Calculated properties

Calculations on IrCuAl6 [P-6m2] (at 6 GPa) with optB88-vdW yield a mean atomic volume of 15.0 A^3/atom.
Calculations on TiV2NbO8 [Cmmm] with r²SCAN+D3(BJ) yield an electronic DOS in a window of about ±0.4 eV centered on the Fermi energy of 0.298 states/eV per atom, a spin polarization P close to the Fermi level of 99.01 % and a largest on-site spin moment of 1.143 μB.
With DFT (PBEsol), we obtain for a two-dimensional (2D) nanosheet of chromium(III) oxide chloride (CrOCl) a mean nearest-neighbour distance of 2.079 Å, a thickness between the outermost atoms of 5.042 Å, a unit-cell parameter a of 3.160 Å, a cell parameter along the b axis of 3.833 Å and a ⟨dNN⟩ (Cr site, 2-fold coordination) of 1.965 Å.
Calculations on Cs4PF [Pmn2_1] (+4.5% equibiaxial strain in (001)) with optB88-vdW (remark: doubtful: it relaxed to a cell whose proportions differ from the given one's by over 8%) yield a calculated VBM–CBM gap of 0.26 eV.
With DFT (PBE), we obtain for Rb2S [Fm-3m] (on the lattice of K2S) a mean nearest-neighbour distance of 3.233 Å and a ⟨dNN⟩ (Rb site, 4-fold coordination) of 3.233 Å.
Calculations on diarsenic pentaselenide (As2Se5) [Fdd2] (constrained to the P2Se5 lattice) with DFT (PBEsol) yield a calculated VBM–CBM gap of 0.44 eV.
With DFT-LDA, we obtain for Bi2Sb2As3Br3 [Cm] an electronic DOS in a window of about ±0.2 eV centered on the Fermi energy of 0.273 states/eV per atom.
Calculations on PtSSe [P3m1] (P3m1 order with 12% unlike pairs) with PBE+D3(BJ) yield an energy measured from that of the P3m1 ordering with an unlike-pair fraction of 25% of 3.406 meV per atom.
With EAM (force field), we obtain for PtNi5Al2 [R-3m] a C44 of 34.73 GPa, an isotropic Poisson ratio (VRH) of 0.377, a vL (polycrystal) of 4.600 km/s, a transverse wave speed cT in a polycrystalline solid of 2.045 km/s and a Debye temperature ΘD from the average sound velocity of 296.9 K.
With vdW-DF-cx, we obtain for B1 lanthanum monophosphide (remark: doubtful: it includes the strain energy of another functional's geometry) a formation energy from the elements of -1.61 eV/atom. Experimentally, it has a formation enthalpy of -72.2 kcal/mol (NaCl type).
With PBE0@PBE, we obtain for high quartz (silicon(IV) oxide) a calculated min. direct gap of 8.331 eV. In experiments on SiO2 (P42/mnm), the optical gap is 8.75 eV (single crystal, 290 K, optical absorption threshold).
With DFT (PBE), we obtain for Ba2ZrTiO6 [Pmm2] a mean atomic volume of 14.4 A^3/atom.
With r2SCAN meta-GGA, we obtain for MgHg3Se4 [Pm] a ρ of 6.793 g/cm3, a mean nearest-neighbour distance of 2.629 Å, a unit-cell parameter a of 7.080 Å, a cell parameter along the b axis of 4.348 Å, a cell length c of 7.479 Å and a cell angle beta (conventional cell) of 90.02 °.
Calculations on ST12 elemental silicon with DFT (PBE) (remark: without LO-TO splitting) yield a highest-frequency Γ mode without LO–TO splitting of 494 cm⁻¹. In experiments on Si (diamond, Fd-3m), the highest zone-centre phonon is 519.5 cm⁻¹ (Raman).
With DFT (PBEsol), we obtain for HfMoN2 [P-3m1] a formation energy from the elements of -1.01 eV/atom.
With HSE06@PBE, we obtain for a two-dimensional (2D) nanosheet of SnZrF6 (under an in-plane biaxial strain of -0.5%) a calculated VBM–CBM gap of 6.45 eV.
With r2SCAN meta-GGA, we obtain for δ-MgB2H8 (+1% equibiaxial strain in (100)) an orientationally averaged effective hole mass (harmonic average) of 1.841 m_0, an elastic strain energy of 0.099 meV per atom and a half-trace of the in-plane stress tensor (compression negative) of 0.387 GPa.
Calculations on lanthanum manganese oxide (LaMnO3) [R-3c] (spin-unpolarized) with DFT (PBE) yield a calculated VBM–CBM gap of 0.00 eV. Experiment gives LaMnO3 (Pnma) a band gap of 1.1 eV (approximate value).
Calculations on Magnéli phase V5O9 (+2.4% equibiaxial strain in (001)) with DFT (PBEsol) yield an electronic DOS in a window of about ±0.4 eV centered on the Fermi energy of 0.560 states/eV per atom, a spin polarization P close to the Fermi level of 82.47 %, a largest on-site spin moment of 1.221 μB, an elastic strain energy of 12.39 meV per atom and a half-trace of the in-plane stress tensor (compression negative) of 8.451 GPa.
With DFT (PBE), we obtain for DyFe6Ge6 [Cmcm] a formation energy from the elements of -0.28 eV/atom.
Calculations on MgZn3O4 [P3m1] (-2% axial strain in the [0001] direction) with DFT (PBEsol) yield a mean atomic volume of 11.8 A^3/atom.
Calculations on GaAlSb2 [Cm] (-1.5% axial strain in the [010] direction) with DFT (PBE) yield a mean atomic volume of 29.8 A^3/atom.
Calculations on MgCd3S2Se2 [P3m1] with PET-MAD-S 1.6 (machine-learned potential) yield a mean atomic volume of 26.4 A^3/atom.
With revTPSS, we obtain for MgZnO2 [Cm] a calculated VBM–CBM gap of 1.80 eV. Experimentally, Mg0.5Zn0.5O (alloy) has a band gap of 4.5 eV (film, metastable solid solution).